DFT results

Ga3 Pt2 (P-3m1), +1.5% equibiaxial strain in (0001) by PBE => calculated E_gap 0.00 eV
B2 CoAl (Pm-3m), +1.5% uniaxial strain along [110] by r2SCAN => calculated E_gap 0.00 eV [lab value: unstrained CoAl (Pm-3m): band gap 0 eV (metallic, no gap)]
As1 K1 Zn1 (P6_3/mmc), uniaxial strain ∥ [0001]: +1% by PBE => calculated E_gap 0.43 eV
beta-LiAl (Fd-3m), -2% uniaxial strain along [110] by PBEsol => calculated E_gap 0.00 eV [lab value: unstrained LiAl (NaTl type, Fd-3m): band gap 0 eV (metallic, no gap)]
B4 zinc oxide, -1% equibiaxial strain in (0001) by PBE => calculated E_gap 0.79 eV [lab value: unstrained ZnO (P63mc): band gap 3.4 eV (298 K)]
Be1 S2 Se1 Zn2 (P3m1), +3% biaxial strain parallel to (0001), zero out-of-plane strain by HSE06@PBE => calculated E_gap 2.96 eV
rock-salt RbH (Fm-3m) by r²SCAN+D3(BJ) => calculated E_gap 3.31 eV [lab value: band gap 4.91 eV (powder, optical transmission)]
KLaO2 (R-3m) by HSE06 => calculated E_gap 5.22 eV
PtS (platinum(II) sulfide) (P4_2/mmc), uniaxial [001] strain of +1%, laterally clamped by HSE06 => calculated E_gap 1.61 eV [lab value: PtS (tetragonal, B17, P42/mmc): band gap 0.64 eV (polycrystal, thermal gap, p-type)]
Co1 O2 Pt1 (R-3m), +3% equibiaxial strain in (0001) by PBE+U => calculated E_gap 0.00 eV [lab value: unstrained Co1 O2 Pt1 (delafossite 3R, R-3m): band gap 0 eV (metallic, no gap)]
alpha-lithium antimonide by r2SCAN => calculated E_gap 0.81 eV [lab value: band gap 1.0 eV (hexagonal, n-type)]
Mo1 W2 (P-3m1), same cell size and shape as TiW2 by LDA+SOC => calculated E_gap 0.00 eV
Al3 B1 P4 (P-43m) by PBEsol => calculated E_gap 0.99 eV
cubic aluminum phosphide, uniaxial strain ∥ [001]: +1.6% by HSE06@PBE => calculated E_gap 2.23 eV [lab value: unstrained AlP (F-43m): band gap 2.5 eV (300 K)]
ordered AlAs0.5Sb0.5 (P-4m2), P = 3 GPa by PBE0 => calculated E_gap 1.97 eV
B1 magnesium sulfide by PBEsol => calculated E_gap 2.73 eV
zinc-blende indium phosphide (F-43m), P = 2 GPa by HSE06 => calculated E_gap 1.66 eV [lab value: InP (F-43m) at ambient pressure: band gap 1.34 eV (298 K)]
As1 B1 Ga1 Sb1 (R3m) by HSE06@PBE => calculated E_gap 1.20 eV
antifluorite lithium selenide, P = 2 GPa by GW (G0W0 from PBEsol) => calculated E_gap 4.31 eV
full-Heusler LiRhGa2 by LDA => calculated E_gap 0.00 eV [lab value: band gap 0 eV (a metal, no gap)]
Y3LuNi4Sb4 (P-43m) by PBEsol => calculated E_gap 0.27 eV
Ru3 Ti1 (I4/mmm) by PBE+SOC => calculated E_gap 0.00 eV
O3-NaCoO2 (R-3m), +1% biaxial strain in the (0001) plane by B3LYP => calculated E_gap 4.12 eV
2H-MoSSe (P6_3mc), +2% equibiaxial strain in (0001) by rev-vdW-DF2 => calculated E_gap 0.69 eV [lab value: MoSSe (P3m1): optical gap 1.68 eV (film, 1 layer, photoluminescence)]